Calculated properties

[revTPSS] HfSiC2 (space group P3m1) (remark: doubtful: it includes the strain energy of another functional's geometry): E_form = -0.1 eV/atom
[PET-OMat-S (machine-learned potential)] Mo4Hf5 (space group P-3m1): E_form = 0.0 eV/atom
[r2SCAN] TlKI2 (space group R-3m): E_form = -1.3 eV/atom
[r2SCAN+rVV10] Ge2Sb4SeTe7 (space group Pm): E_form = -0.1 eV/atom
[rVV10] CSe2 (space group P63/mmc): E_form = 1.6 eV/atom
[HSE06] Rb2I3BrF2 (space group Amm2), ordered Amm2 structure with 0% unlike-atom pairs: E_form = -1.4 eV/atom
[r2SCAN] RuCoCaGe2 (space group C2): E_form = -0.5 eV/atom
[r2SCAN+SOC] TaMo6 (space group R-3m) (remark: doubtful: it includes the strain energy of another functional's geometry): E_form = -0.1 eV/atom
[BLYP] ZnCu2GeSTe3 (space group Cm) (remark: doubtful: it includes the strain energy of another functional's geometry): E_form = -0.2 eV/atom
[r2SCAN+rVV10] HfTa2CrC4 (space group C2/m) (remark: doubtful: it includes the strain energy of another functional's geometry): E_form = -0.7 eV/atom
[r2SCAN+D4] InBiSe3 (space group R3m): E_form = -0.5 eV/atom
[r2SCAN] FeCoAl2 (space group P4/mmm) (remark: doubtful): E_form = -0.4 eV/atom
[RPA@r2SCAN] D019 SnNi3: E_form = -0.2 eV/atom; vs experiment: formation enthalpy = -93.8 kJ/mol
[HSE06+D3(BJ)] CH3GeNO (space group Pnma) (remark: doubtful: it includes the strain energy of another functional's geometry): E_form = -0.2 eV/atom
[PBEsol] In4Al3NP6 (space group R3m): E_form = -0.3 eV/atom
[PET-OMAD-S (machine-learned potential)] 1T-niobium disulphide (space group P-3m1) (remark: doubtful: it includes the strain energy of another functional's geometry): E_form = -1.1 eV/atom; vs experiment: NbS2 (phase not stated): formation enthalpy = -356 kJ/mol, or -1.23 eV/atom (298.15 K)
[PBEsol] Nb2Mg3Se8 (space group C2/m): E_form = -0.8 eV/atom
[rVV10] PtHg4Cu3 (space group Pmmm) (remark: doubtful: it includes the strain energy of another functional's geometry): E_form = 0.2 eV/atom
[PET-OMat-S (machine-learned potential)] Rh2Co2PtAl5 (space group C2/m): E_form = -0.8 eV/atom
[MACE-MPA-0 (machine-learned potential)] SnFe2 (space group P63/mmc): E_form = 0.2 eV/atom
[RPA@r2SCAN] Ir3Au (space group P4/mmm): E_form = 0.2 eV/atom
[LDA] ordered Si2.5Ge0.5P4 (space group Cc) (remark: doubtful: it includes the strain energy of another functional's geometry): E_form = 0.0 eV/atom
[r2SCAN] CoRh5 (space group Cmmm) (remark: doubtful: it includes the strain energy of another functional's geometry): E_form = 0.0 eV/atom
[r2SCAN] Al5Rh2Hf (space group Cm): E_form = -0.5 eV/atom
[MS2] InAuGeSe4 (space group I-4) (remark: doubtful: it includes the strain energy of another functional's geometry): E_form = -0.3 eV/atom
[HSE06] NbAu4 (space group R-3m): E_form = 0.0 eV/atom
[MACE-MPA-0 (machine-learned potential)] Tl4Hg2SeS (space group P2/m) (remark: doubtful: it relaxed to a cell whose proportions differ from the given one's by over 8%): E_form = -0.3 eV/atom
[MACE-MPA-0 (machine-learned potential)] Pd4Pt3Fe8Mn (space group P4mm): E_form = -0.1 eV/atom
[HSE06+D3(BJ)] C6H2F2N2O (space group P212121) (remark: doubtful: it includes the strain energy of another functional's geometry): E_form = -0.2 eV/atom
[HSE06] AgCu2Zn (space group P4/mmm): E_form = 0.0 eV/atom
[r2SCAN] MnLi2Br5 (space group Cm) (remark: doubtful: it includes the strain energy of another functional's geometry): E_form = -1.4 eV/atom
[r2SCAN+D3(BJ)] Sb4Te3 (space group R-3m): E_form = -0.1 eV/atom